First-principles data

[DFT (PBEsol)] WHf4C5 in R-3m: atomic volume = 11.7 Å3/atom
[MACE-MPA-0 (machine-learned potential)] orthorhombic IrMoO5 in #38, biaxial ε∥ = +2.4%, (001) plane: atomic volume = 14.1 Å3/atom
[PBE+U] monoclinic F10ORb2V2 in #13: atomic volume = 18.4 Å3/atom
[DFT (PBEsol)] rhombohedral Se2TaV in #166 (remark: doubtful): atomic volume = 16.1 Å3/atom
[DFT (PBE)] cubic HfO6PbSrTi in #216: atomic volume = 13.3 Å3/atom
[PBE+D3] orthorhombic H2LiN in #70: atomic volume = 7.6 Å3/atom [measured: H2LiN (I-4): volume = 8.15 Å³/atom (diffraction)]
[PBEsol+U] cubic Ag3Cl4Li in #215: atomic volume = 24.1 Å3/atom
[DFT (PBE)] orthorhombic ordered Sr3Si0.5Ge0.5O in #44: atomic volume = 26.2 Å3/atom
[DFT (PBE)] rhombohedral GeN4Si2 in #160, +3% strain applied along the [0001] axis: atomic volume = 9.2 Å3/atom
[optB88-vdW] orthorhombic B4V3 in #71, biaxial ε∥ = -1.6%, (001) plane: atomic volume = 8.3 Å3/atom [measured: unstrained B4V3 (Immm): volume = 8.62 Å³/atom (295 K, diffraction)]
[DFT (PBEsol)] white tin (Sn): atomic volume = 26.8 Å3/atom [measured: volume = 27.05 Å³/atom (diffraction)]
[optB88-vdW] K3NaS2O8 in P-3m1, -1.2% biaxial strain in the (10-10) plane: atomic volume = 14.1 Å3/atom [measured: unstrained K3NaS2O8 (P-3m1): volume = 14.59 Å³/atom (diffraction)]
[PET-MAD-S 1.6 (machine-learned potential)] monoclinic AlCoNa2O4 in #12, -1.6% strain applied along the [001] axis: atomic volume = 9.2 Å3/atom
[DFT-LDA] tetragonal Cd4Sc in #87: atomic volume = 19.6 Å3/atom
[DFT (PBEsol)] MnP-type NiSi in Pnma, -1.2% biaxial strain in the (001) plane: atomic volume = 11.7 Å3/atom [measured: unstrained NiSi (Pnma): volume = 12.15 Å³/atom (diffraction)]
[SevenNet-0 (machine-learned potential)] CePbCuO4 in I4mm: atomic volume = 15.5 Å3/atom
[PET-OMat-S (machine-learned potential)] SbFeNi2O6 in R3: atomic volume = 10.9 Å3/atom
[DFT-LDA] monoclinic As5GaIn5N in #8: atomic volume = 24.4 Å3/atom
[DFT (PBE)] CaBiI in Fmmm: atomic volume = 34.7 Å3/atom
[PET-OMAD-S (machine-learned potential)] orthorhombic ordered Cd0.25Mg0.5Zn0.25O in #38, biaxial ε∥ = -1.2%, (001) plane: atomic volume = 13.3 Å3/atom
[r2SCAN meta-GGA] orthorhombic ordered Ge0.375Si0.625 in #38, biaxial ε∥ = +4.5%, (001) plane: atomic volume = 22.2 Å3/atom
[r2SCAN meta-GGA] cubic perovskite PbSnO3 in Pm-3m: atomic volume = 13.6 Å3/atom [measured: PbSnO3 (Fd-3m): volume = 15.39 Å³/atom (diffraction)]
[DFT (PBEsol)] monoclinic CN5Ti6 in #10, +3% strain applied along the [010] axis: atomic volume = 9.6 Å3/atom
[PET-OMat-S (machine-learned potential)] NaLiNi2O4 in C2/m, -2% biaxial strain in the (001) plane: atomic volume = 9.2 Å3/atom